Simulation summary

## Cd2Pb2S3Te [Cm]
PBEsol results
V/N: 25 A^3/atom

## Ti3Ni4Ge4 (titanium nickel germanide) [Immm]
PBEsol results
V/N: 14 A^3/atom

## RbAg3Se2 (rubidium silver selenide) [P-3m1]
vdW-DF results
remark: doubtful: it relaxed to a cell whose proportions differ from the given one's by over 8%
V/N: 32 A^3/atom
experiment: RbAg3Se2 (C2/m): volume = 24.75 Å³/atom (diffraction)

## AsB10N8P [C222]
SG4 results
V/N: 7 A^3/atom

## Ca5Mg intermetallic [P-6m2]
MEAM (force field) results
V/N: 40 A^3/atom

## Ta2Co3Ru intermetallic [R-3m]
PET-OMat-S (machine-learned potential) results
V/N: 13 A^3/atom

## Cu3O2S3Sr2 [Imm2]
r²SCAN results
V/N: 18 A^3/atom

## Sr2PdNiAs4 (strontium palladium nickel arsenide) [Pm]
r²SCAN results
V/N: 21 A^3/atom

## Ba2MnOS5U [I4mm]
PBEsol results
V/N: 22 A^3/atom

## IrRh2Al4 intermetallic [Cmmm]
MACE-MPA-0 (machine-learned potential) results
V/N: 15 A^3/atom

## Al4AsGaP2Sb2 [C2]
PBEsol results
V/N: 24 A^3/atom

## Cu3S5Sc3Se [P31m]
vdW-DF2 results
V/N: 20 A^3/atom

## AuCu4 intermetallic [Immm]
PBEsol results
V/N: 13 A^3/atom

## As2Cu4La2P [C222_1]
PBEsol results
V/N: 18 A^3/atom

## Ba3AlN3 (barium aluminum nitride) [P6_3/m]
r2SCAN+D3(BJ)-ATM+SOC results
V/N: 23 A^3/atom

## YLuS3 (yttrium lutetium sulfide) [Cmcm]
r²SCAN results
V/N: 22 A^3/atom

## AlGeSe [C2/m]
rVV10 results
V/N: 25 A^3/atom

## AlAs3Ga2In3N3 [Cm]
PBEsol results
V/N: 19 A^3/atom

## CdB2 (cadmium boride) [P6/mmm]
SevenNet-0 (machine-learned potential) results
remark: doubtful: it relaxed to a cell whose proportions differ from the given one's by over 8%
V/N: 11 A^3/atom

## Ga7N3SbAs3 [R3]
r²SCAN results
V/N: 18 A^3/atom

## Ta3Cr intermetallic [Fm-3m]
PET-OMat-S (machine-learned potential) results
V/N: 17 A^3/atom

## SrAuZn3 [I4mm]
PBEsol results
V/N: 20 A^3/atom

## SrAuCuGe2 (strontium gold copper germanide) [I-4m2]
r²SCAN results
V/N: 20 A^3/atom

## IrAg2NiAl4 intermetallic [Fmm2]
PET-OMat-S (machine-learned potential) results
V/N: 15 A^3/atom